Calculated properties

In experiments on Hf (P63/mmc), the bulk modulus is 110.4 GPa (295 K, ultrasonic interferometry). Within PET-MAD-S 1.6 (machine-learned potential), hafnium (Fm-3m, No. 225) is found to have a bulk modulus K of 76 GPa.